Computed values

| compound | space group | system | functional | remark | result | expt. |
|---|---|---|---|---|---|---|
| Si4 Ti2 V1 Zr1 | Pmmm, no. 47 | - | DFT (PBE) | doubtful: it includes the strain energy of another functional's geometry | formation enthalpy -0.44 eV atom⁻¹ | - |
| ordered In$_{0.5}$Ga$_{0.5}$P$_{0.25}$As$_{0.5}$Sb$_{0.25}$ | Pmm2, no. 25 | uniaxial strain ε = -1.6% along [001] | DFT (PBEsol) | - | longest As–neighbour distance in the first coordination sphere 2.618 Å; average transverse strain 0.566 % | - |
| Mn2Te3 | R-3c | +1.6% biaxial strain in the (0001) plane | MACE-MPA-0 (machine-learned potential) | - | ΔE vs. the undeformed cell 2.139 meV/atom; ⟨σ$_{∥}$⟩ (tension positive) 0.831 GPa | - |
| Ca1 H2 | Pnma, no. 62 | in the SrH$_{2}$ lattice | DFT (PBEsol) | - | lowest zone-centre optic mode frequency (negative when imaginary) 80.38 cm^-1; ε$_{∞}$ (isotropic average) 4.463 | - |
| ordered InP$_{0.5}$Sb$_{0.5}$ | P3m1, no. 156 | uniaxial strain ε = +0.5% along [0001] | MS2 | - | theoretical VBM–CBM gap 0.00 eV | - |
| Al1 La2 Ru1 Se6 | P4/mmm, no. 123 | - | DFT (PBEsol) | - | electronic density of states near the Fermi level (within about 0.2 eV) 0.532 states/eV per atom; spin polarization ratio near the Fermi energy -49.81 % | - |
| ordered W$_{0.125}$Mo$_{0.875}$N | P$\bar{6}$m2, no. 187 | - | r2SCAN meta-GGA | doubtful: the average over energy may be far from the value at the Fermi level itself, and can even change the other way | electronic density of states near the Fermi level (within about 0.4 eV) 0.363 states/eV per atom | - |
| Al1 Cu1 | R$\bar{3}$m, no. 166 | - | PW91 | - | electronic density of states near the Fermi level (within about 0.2 eV) 0.305 states/eV per atom; average electron speed at the Fermi level 9.796 10⁵ m/s | - |
| Pt3CoGeSi3 | Pm | at 16 GPa | DFT (PBE) | - | electronic density of states near the Fermi level (within about 0.2 eV) 0.262 states/eV per atom | - |
| orthorhombic tridymite (SiO2) | C2221 | +4.5% uniaxial strain along [010] | DFT (PBEsol) | - | cell length a 4.989 Å; cell parameter along the b axis 9.269 Å; unit-cell edge length c 8.205 Å; density 2.103 g/cm^3; average nearest-neighbor distance 1.616 Å; shortest Si–X distance (X in the first shell) 1.611 Å | SiO2 (C2221): a = 5.034, b = 8.755, c = 8.212 Å (diffraction, on the paper's own axes); unstrained SiO2 (α-tridymite, C2221): density = 2.26 g/cm³ |
| Mg3Zn4S3Se4 | Imm2 | -4.5% biaxial strain in the (001) plane | vdW-DF-cx | - | theoretical minimum direct energy gap 1.898 eV | - |
| fcc Ir | Fm$\bar{3}$m, no. 225 | (111) biaxial strain, ε = +1.5% | SevenNet-0 (machine-learned potential) | - | ΔE vs. the undeformed cell 7.066 meV/atom; ⟨σ$_{∥}$⟩ (tension positive) 5.002 GPa | - |